First-principles data

## BaDyO6SrTa in F-43m
SevenNet-0 (machine-learned potential) results
formation energy per atom: -3.19 eV per atom

## FeMnNi2 in Imm2, biaxially strained by +1.5% in the (001) plane
LDA results
electronic density of states near the Fermi level (within about 0.4 eV): 1.497 states/eV per atom
maximum local spin moment: 1.784 μB

## Fe2S3 in R-3c
PBEsol results
lattice parameter along the a axis: 5.763 Å
length of lattice vector c: 13.71 Å
crystal density: 5.252 g/cm3
average distance from each atom to its closest neighbor: 2.211 Å
minimum first-shell coordination distance d_min of S: 2.211 Å
longest S bond length in the first coordination shell: 2.234 Å
observed: Fe2S3 (cubic): density 4.246 g/cm³

## NbO4V in I-4m2
LDA results
electronic density of states near the Fermi level (within about 0.2 eV): 0.614 states/eV per atom
spin polarization near E_F: 89.52 %
maximum local spin moment: 1.308 μB

## S6SnZr2, sheet
PBE results
harmonic mean of the directional hole effective masses: 0.328 mₑ

## CoGePt3Si3 in Pm, under 16 GPa
PBEsol results
electronic density of states near the Fermi level (within about 0.2 eV): 0.250 states/eV per atom

## CoNiPt2 in Cmmm
EAM (force field) results
remark: not the ground state
bulk modulus B_0: 224 GPa

## InS in P6_3mc
PBEsol results
volume per atom: 26.9 Å3/atom
observed: InS (Pnnm): volume 23.29 Å³/atom (diffraction)

## Li2NbBiO6 in R3
CHGNet 0.3.0 (machine-learned potential) results
volume per atom: 12.8 Å3/atom

## beta-Ge3N4 in P63/m, +2% uniaxial strain along [0001], other dimensions held
PET-MAD-S 1.6 (machine-learned potential) results
strain energy: 5.824 meV atom⁻¹
uniaxial normal stress (compression negative): 7.555 GPa

## L12 Pt3Ti
AM05 results
lowest q = 0 optical phonon frequency ν_opt (minus sign if imaginary): 109.5 cm-1

## ordered AlSe0.75S0.25 in P3m1
LDA results
harmonic mean of the directional hole effective masses: 0.478 mₑ